Simulation summary

Hf2ZrGeO8 (R3m, no. 160) was studied in DFT (r2SCAN), where its calculated band gap equals 2.81 eV.

Within GW (G0W0 from PBE), ordered AlAs0.5P0.5 (P3m1, no. 156) (+3% biaxial strain parallel to (10-10)) is found to have a calculated band gap of 1.92 eV.

Within HSE06@PBE, ordered AlP0.5Sb0.5 (P3m1, no. 156) is found to have a calculated band gap of 0.89 eV.

TiSi7C8 (P3m1, no. 156) was studied in GLLB-SC, where its calculated band gap equals 1.68 eV.

Experiment gives AgCl (face-centred cubic, Fm-3m) a band gap of 3.3 eV. Within PBE+D3(BJ), AgCl (P63mc, no. 186) is found to have a calculated band gap of 1.20 eV.

ordered In0.5Ga0.5Se0.5Te0.5 (R3m, no. 160) (-3% biaxial strain parallel to (0001)) was studied in PBE+D3(BJ), where its calculated band gap equals 0.00 eV.

Within DFT (LDA), a sheet of GeP (+1% biaxial strain in its plane) is found to have a calculated band gap of 1.45 eV.

MgGeZnO3 (P3m1) was studied in HSE03, where its calculated band gap equals 1.15 eV.

YScInN3 (P3m1, no. 156) (+4.5% [11-20]/[1-100] shear strain) was studied in PBE0, where its calculated band gap equals 2.81 eV.

ordered Mg0.25Cd0.25Zn0.5O (P3m1, no. 156) (+1.5% biaxial strain parallel to (0001)) was studied in DFT (r2SCAN), where its calculated band gap equals 0.40 eV.

As measured, In0.5Ga0.5P (phase not stated) has a band gap of 1.83 eV (p-type). Within DFT (PBE), CuAu-ordered In0.5Ga0.5P (in the unit cell of InAlP2) is found to have a calculated band gap of 0.79 eV.

Experiment gives AlAs (F-43m) a band gap of 2.16 eV (298 K). wurtzite AlAs (P63mc, no. 186) was studied in DFT (LDA), where its calculated band gap equals 1.62 eV.

Within DFT (PBE), SrCd2O3 (Cmmm, no. 65) is found to have a calculated band gap of 0.00 eV.

When ZnGeN2 (Pna21) is measured, the band gap is 3.2 eV. ZnGeN2 (R-3m, no. 166) was studied in PBE0@PBE, where its calculated band gap equals 2.41 eV.

Experiment gives SiO2 (P42/mnm) at ambient pressure an optical gap of 8.75 eV (single crystal, 290 K, optical absorption threshold). Within HSE06@PBE, stishovite (SiO2) (P42/mnm, no. 136) (pressurized to 2 GPa) is found to have a calculated band gap of 7.63 eV.

When CdS (P63mc) is measured, the band gap is 2.4 eV (bulk). wurtzite CdS (P63mc) was studied in hybrid DFT (HSE06), where its calculated band gap equals 1.86 eV.

TaCo2Al (P4/mmm, no. 123) was studied in DFT (LDA), where its calculated band gap equals 0.00 eV.

Within PBE0@PBE, Sn3MgO4 (Amm2, no. 38) (+1.6% biaxial strain parallel to (001)) is found to have a calculated band gap of 2.28 eV.

ordered YTa0.5Nb0.5O4 (C2, no. 5) (+3% uniaxial deformation along [010]) was studied in HSE06@PBE, where its calculated band gap equals 5.67 eV.

When Sb4S3Se3 (alloy, Pnma) is measured, the band gap is 1.33 eV (nanostructure, optical absorption). Within r²SCAN+D3(BJ), Sb4S3Se3 (P21/m) (+1% biaxial strain in the (001) plane, other dimensions held) is found to have a calculated band gap of 1.00 eV.

MgHgZnSe3 (P3m1, no. 156) was studied in DFT (PBEsol), where its calculated band gap equals 0.00 eV.

PbAl2HfO6 (Imm2, no. 44) was studied in HSE06@PBE, where its calculated band gap equals 4.52 eV.

Within DFT (PBEsol), Si6C5Ge (Cm) (+0.8% uniaxial strain along [001]) is found to have a calculated band gap of 0.00 eV.

Measurements on Si0.5Ge0.5 (alloy, amorphous) find an optical gap of 1.45 eV (film, hydrogenated a-Si,Ge:H, about 50 at.% Ge, glow discharge, Tauc plot). zinc blende Si0.5Ge0.5 (F-43m, no. 216) was studied in PBEsol0, where its calculated band gap equals 1.71 eV.